optB88-vdW predicts that Cu2AgPt in Cmmm has a ΔHf of -0.1 eV/atom. r2SCAN gives InSb-I (+1% uniaxial strain along [110]) (remark: without LO-TO splitting) a highest-frequency Γ mode without LO–TO splitting of 174 1/cm. When unstrained InSb (F-43m) is measured, the highest zone-centre phonon is 179.5 cm⁻¹ (300 K, THz-TDS and far-FTIR reflectivity).